Calculated properties

ZnMgO₂ (P3m1, no. 156) by PBEsol => V/N 12 Å3/atom
In₅N₄P (R3m, no. 160), under 20 GPa pressure by r²SCAN-L => V/N 15 Å3/atom
In2SSe2 (Cc) by BEEF-vdW => V/N 31 Å3/atom
Al₃Mo₄ (I4/mmm, no. 139) by PET-OMat-S (machine-learned potential) => V/N 15 Å3/atom
rhombohedral NiMnLa₂O₆ by mBEEF => V/N 12 Å3/atom
In₂Te (R3̄m, no. 166) by r²SCAN+SOC => V/N 31 Å3/atom
Ga₂In₂Ba (I4/mmm, no. 139), (110)-plane biaxial strain: +3.6% by HSE06 => V/N 28 Å3/atom
delta-Ni₂Al₃ by optB88-vdW => V/N 14 Å3/atom
HfTaAu (P4/nmm) by LAK => V/N 20 Å3/atom
PtTa (Cmcm, no. 63), (010)-plane biaxial strain: -3% by r2SCAN => V/N 16 Å3/atom
defect chalcopyrite CdGa2Se4 (I-4) by vdW-DF2 => V/N 29 Å3/atom [experiment: volume 25.28 Å³/atom (diffraction)]
RuNi3Al4 (P4/mmm) by MACE-MPA-0 (machine-learned potential) => V/N 12 Å3/atom
W4Mo (Fmmm) by EAM (force field) => V/N 16 Å3/atom
ZrCdRb₂O₄ (I4̄, no. 82) by MACE-MPA-0 (machine-learned potential) => V/N 21 Å3/atom
Si₂STe₂Se (Cm, no. 8) by rVV10 => V/N 31 Å3/atom
Zn₃MgO₄ (P4̄m2, no. 115), (001)-plane biaxial strain: +1% by rigid-ion Morse (force field) => V/N 12 Å3/atom
Tl₂KRbBr₄ (P2/m, no. 10) by mBEEF => V/N 40 Å3/atom
CuRu₄Ta₃ (Pmmm, no. 47), uniaxial strain ∥ [001]: +4.5% by MACE-MPA-0 (machine-learned potential) => V/N 15 Å3/atom
AlTe (F-43m) by rev-vdW-DF2 => V/N 35 Å3/atom
MgMn₄Nb (F4̄3m, no. 216) by HSE06 => V/N 18 Å3/atom
GaMn (P2₁3, no. 198) by SOGGA => V/N 13 Å3/atom
AlCaSiN₃ (P2₁, no. 4) by HSE06 => V/N 12 Å3/atom
Sr2PbSnO6 (P21/c), at 4 GPa by PBEsol => V/N 14 Å3/atom
Ga₂AuLa (R3̄m, no. 166) by r2SCAN => V/N 22 Å3/atom
HfNa₂Rb₂Te₄ (C222, no. 21) by PBEsol => V/N 41 Å3/atom
VNbZr₂N₄ (Pmm2, no. 25) by r2SCAN => V/N 11 Å3/atom
Ca2CdNi2 (Immm) by HSE06 => V/N 21 Å3/atom
AgCsF₅ (C2/m, no. 12) by SOGGA11 => V/N 24 Å3/atom
BiFe₂SbO₈ (Immm, no. 71) by HSE06 => V/N 11 Å3/atom
Al₃In₂N₅ (R3m, no. 160) by PBEsol => V/N 12 Å3/atom
HgCd₂Mg₂SeTe₄ (Cm, no. 8), (010)-plane biaxial strain: -2% by PBEsol => V/N 32 Å3/atom
NbS₂ (R3̄m, no. 166) by rVV10 => V/N 20 Å3/atom